{"compound": "Al2Te3", "space_group": "Cc", "system": "(10-1) surface", "method": "HSE06, as a correction to r2SCAN+rVV10", "HSE06 ionization potential [eV]": 5.71, "E_vac − E_CBM (HSE06, most stable face) [eV]": 3.63}
{"compound": "Zn2BeO3 (zinc beryllium oxide)", "space_group": "Imm2, orthorhombic", "system": "(100) facet", "method": "HSE06, as a correction to r2SCAN+rVV10", "HSE06 ionization potential [eV]": 6.90, "E_vac − E_CBM (HSE06, most stable face) [eV]": 3.31}
{"compound": "Ag2CdGeTe4", "space_group": "I-4, tetragonal", "system": "(102) facet", "method": "HSE06, as a correction to r2SCAN+rVV10", "HSE06 ionization potential [eV]": 5.39, "E_vac − E_CBM (HSE06, most stable face) [eV]": 4.43}
{"compound": "cristobalite-type PON", "space_group": "I212121, orthorhombic", "system": "(011) facet", "method": "HSE06, as a correction to r2SCAN", "remark": "about 0.6 eV less on a face of like energy", "HSE06 ionization potential [eV]": 10.01, "EA (HSE06) [eV]": 3.27}
{"compound": "Lu2Te4O11", "space_group": "C2/c, monoclinic", "system": "(101) facet, against: InP", "method": "HSE06, as a correction to r2SCAN", "HSE06 ionization potential [eV]": 6.40, "EA (HSE06) [eV]": 1.69}
{"compound": "LiNbO2", "space_group": "P63/mmc", "system": "(11-20) surface, atoms: as cut, against: water", "method": "HSE06, as a correction to r2SCAN+rVV10", "HSE06 ionization potential [eV]": 3.35, "EA (HSE06) [eV]": 0.94}
{"compound": "GdInO3", "space_group": "P63cm", "system": "(11-20) surface", "method": "HSE06, as a correction to r2SCAN+rVV10", "HSE06 ionization potential [eV]": 6.58, "E_vac − E_CBM (HSE06, most stable face) [eV]": 3.12}
{"compound": "beta-Ga2O3", "system": "(100) facet", "experiment": "electron affinity 4 eV (single crystal, (100) face, photoemission spectroscopy)", "method": "HSE06, as a correction to r2SCAN+rVV10", "HSE06 ionization potential [eV]": 8.07, "E_vac − E_CBM (HSE06, most stable face) [eV]": 3.82}
{"compound": "ordered MgSnAs0.5P1.5", "space_group": "C2, monoclinic", "system": "(11-1) facet, against: TiO2", "method": "HSE06, as a correction to r2SCAN+rVV10", "remark": "about 0.7 eV less on a face of like energy", "HSE06 ionization potential [eV]": 5.74, "EA (HSE06) [eV]": 3.82}
{"compound": "ordered BeGe0.5Si0.5N2", "space_group": "I-4, tetragonal", "system": "(110) facet", "method": "HSE06, as a correction to r2SCAN+rVV10", "HSE06 ionization potential [eV]": 7.32, "E_vac − E_CBM (HSE06, most stable face) [eV]": 2.60}
{"compound": "Ag2CdGeTe3Se", "space_group": "Cm, monoclinic", "system": "(221) facet", "method": "HSE06, as a correction to r2SCAN+rVV10", "HSE06 ionization potential [eV]": 5.42, "E_vac − E_CBM (HSE06, most stable face) [eV]": 4.69}
{"compound": "CdInAsS", "space_group": "R3m, rhombohedral", "system": "(11-20) facet", "method": "HSE06, as a correction to r2SCAN+rVV10", "HSE06 ionization potential [eV]": 5.42, "E_vac − E_CBM (HSE06, most stable face) [eV]": 4.41}
{"compound": "SrFeTeO6", "space_group": "C2, monoclinic", "system": "(001) facet", "method": "HSE06, as a correction to r2SCAN+rVV10", "remark": "about 2.2 eV more on a face of like energy; a learned potential puts a cut that couldn't be used 0.18 J/m² lower", "HSE06 ionization potential [eV]": 4.76, "E_vac − E_CBM (HSE06, most stable face) [eV]": 2.71}
{"compound": "zinc-blende ZnS", "system": "(110) facet", "experiment": "ionisation energy 7.5 eV ((110) face, photoemission), electron affinity 3.8 eV ((110) face, photoemission ionisation energy minus band gap)", "method": "HSE06, as a correction to r2SCAN+rVV10", "HSE06 ionization potential [eV]": 6.76, "EA (HSE06) [eV]": 3.33}
{"compound": "zinc-blende BeTe", "system": "(110) facet, atoms: as cut, against: water", "method": "HSE06, as a correction to r2SCAN+rVV10", "HSE06 ionization potential [eV]": 5.25, "EA (HSE06) [eV]": 2.58}
{"compound": "Hg2BeTe3 (mercury beryllium telluride)", "space_group": "Cmc21, orthorhombic", "system": "(100) facet", "method": "HSE06, as a correction to r2SCAN+rVV10", "HSE06 ionization potential [eV]": 5.27, "E_vac − E_CBM (HSE06, most stable face) [eV]": 4.05}
{"compound": "Ca2GeO4", "space_group": "Fd-3m, cubic", "system": "(100) facet", "method": "HSE06, as a correction to r2SCAN+rVV10", "HSE06 ionization potential [eV]": 7.47, "E_vac − E_CBM (HSE06, most stable face) [eV]": 3.27}
{"compound": "TlInS2-III", "space_group": "P63/mmc", "system": "(0001) surface", "method": "HSE06, as a correction to r2SCAN+rVV10", "HSE06 ionization potential [eV]": 4.19, "E_vac − E_CBM (HSE06, most stable face) [eV]": 3.43}
{"compound": "KCuHfS3", "space_group": "Cmcm", "system": "(010) surface", "method": "HSE06, as a correction to r2SCAN+rVV10", "remark": "about 2.1 eV more on a face of like energy", "HSE06 ionization potential [eV]": 2.72, "E_vac − E_CBM (HSE06, most stable face) [eV]": 1.11}
{"compound": "AgIn3Sb2Te2", "space_group": "Fmm2, orthorhombic", "system": "(010) facet, against: water", "method": "HSE06, as a correction to r2SCAN+rVV10", "HSE06 ionization potential [eV]": 4.94, "EA (HSE06) [eV]": 4.32}
{"compound": "MgZrO3 (magnesium zirconium oxide)", "space_group": "R-3, rhombohedral", "system": "(11-20) facet", "method": "HSE06, as a correction to r2SCAN+rVV10", "HSE06 ionization potential [eV]": 8.39, "EA (HSE06) [eV]": 2.17}
{"compound": "SrCu2GeSe4", "space_group": "Ama2", "system": "(010) surface", "method": "HSE06, as a correction to r2SCAN+rVV10", "remark": "from the mean of two faces 1.4 eV apart; about 0.5 eV more on a face of like energy", "HSE06 ionization potential [eV]": 4.97, "E_vac − E_CBM (HSE06, most stable face) [eV]": 3.26}
{"compound": "Cu2CdSiSe2S2", "space_group": "C2, monoclinic", "system": "(100) facet", "method": "HSE06, as a correction to r2SCAN+rVV10", "HSE06 ionization potential [eV]": 5.44, "EA (HSE06) [eV]": 3.53}
{"compound": "Ag2SiSe2S", "space_group": "Cmc21, orthorhombic", "system": "(100) facet", "method": "HSE06, as a correction to r2SCAN+rVV10", "HSE06 ionization potential [eV]": 5.83, "EA (HSE06) [eV]": 4.11}